{"formula": "As2 O8 Sr1 Zr1", "sg": "C2/m", "case": "at 4 GPa", "xc": "r²SCAN", "lowest optical phonon at the zone centre (negative if imaginary) [cm⁻¹]": -60.37, "mean electronic relative permittivity": 3.242, "long-wavelength refractive index (mean over directions)": 1.801}
{"formula": "Hg1 Mg2 S5 Zn2", "sg": "I-4m2", "case": "at 1.5 GPa", "xc": "r²SCAN", "lattice constant a [Å]": 3.917, "lattice constant c [Å]": 28.06, "density [g/cm³]": 4.168, "mean distance to the nearest neighbour [Å]": 2.382, "mean distance from the S site to its 4 nearest neighbours [Å]": 2.411}
{"formula": "Mg2BeZn3Te6", "sg": "P3m1", "xc": "GGA-PBEsol", "lowest optical phonon at the zone centre (negative if imaginary) [cm⁻¹]": 22.03, "mean electronic relative permittivity": 7.578, "lattice thermal conductivity across the c axis at 300 K [W/(m K)]": 9.655, "long-wavelength refractive index (mean over directions)": 2.753}
{"formula": "Ga1 In1 N2", "sg": "R3m", "xc": "B1WC", "calculated band gap [eV]": 1.11, "observed": "In0.5Ga0.5N (alloy, wurtzite, P63mc): band gap 1.75 eV (film, 295 K, optical absorption)"}
{"formula": "Au1 Ba2 P1", "sg": "Fm-3m", "case": "(111) biaxial strain, ε∥ = +1.5%, ε⊥ = 0", "xc": "GGA-PBEsol", "calculated band gap [eV]": 0.56}
{"formula": "Ba2IrZnN", "sg": "P4/mmm", "case": "+2% uniaxial strain along [110]", "xc": "AM05", "calculated band gap [eV]": 0.00}
{"formula": "Ba1 Be1 H1 P1", "sg": "P3m1", "xc": "RPA@r2SCAN", "formation energy [eV per atom]": -0.82}
{"formula": "In1 K2 Sr1", "sg": "P4/mmm", "xc": "HISS+SOC", "lowest optical phonon at the zone centre (negative if imaginary) [cm⁻¹]": 29.64}
{"formula": "Br3 Cl1 H3 I2 Li3", "sg": "Cm", "xc": "r²SCAN", "static dielectric constant": 5.0}
{"formula": "Ag1 Pd1 Sr2", "sg": "P4/mmm", "xc": "PET-OMAD-S (machine-learned potential)", "remark": "without LO-TO splitting", "highest zone-center phonon [cm⁻¹]": 151}
{"formula": "InSc2Zr", "sg": "P4/mmm", "xc": "GGA-PBEsol", "bulk modulus [GPa]": 77}
{"formula": "wurtzite GaAs", "sg": "P6_3mc", "xc": "GGA-PBEsol", "volume [Å³ per atom]": 22.7, "observed": "GaAs (F-43m): volume 22.59 Å³/atom (diffraction)"}
{"formula": "Pt1 S3 Te1 V1", "sg": "P3m1", "case": "fixed SnPtS3Te cell", "xc": "HISS", "largest spin moment on one atom [μB]": 1.798}
{"formula": "Au1 O2 Y1", "sg": "R-3m", "xc": "EV93", "median energy of the optical transitions [eV]": 6.538}
{"formula": "Al4 As1 Ga1 P4", "sg": "R3m", "case": "fixed GaAl4P4Sb cell", "xc": "GGA-PBEsol", "calculated band gap [eV]": 1.34}
{"formula": "Cd1 Mg5 O6", "sg": "P2/m", "xc": "HSE06+BSE", "binding energy of the lowest direct exciton [eV]": 0.504, "refractive index at 589 nm with excitons": 1.855}